Simulation summary

r2SCAN+rVV10 run on RbNi₂AlO₆ (space group #162) finished: formation enthalpy = -1.78 eV atom⁻¹
r2SCAN+rVV10 run on K₂PdI₂Br₄ (space group #139) finished: formation enthalpy = -1.01 eV atom⁻¹
r2SCAN+U run on TiVCl₆ (space group #148) finished: formation enthalpy = -1.62 eV atom⁻¹
GGA-PBEsol run on Zr5Pb3O (space group P63/mcm) finished: formation enthalpy = -0.86 eV atom⁻¹
r2SCAN meta-GGA run on Si₂P₃H₅ (space group #146) finished: formation enthalpy = -0.04 eV atom⁻¹
HSE06 hybrid DFT run on LuBiWO₆ (space group #9) finished: formation enthalpy = -2.34 eV atom⁻¹
r2SCAN meta-GGA run on copper germanium selenide (space group #5) finished: formation enthalpy = -0.24 eV atom⁻¹; vs measured: Cu2GeSe3 (Cc): formation enthalpy = -173.9 kJ/mol (powder, 298 K, EMF with a solid Cu+ electrolyte)
r2SCAN meta-GGA run on Ti₃Re₃Ge₂Si (space group #189) finished: formation enthalpy = -0.68 eV atom⁻¹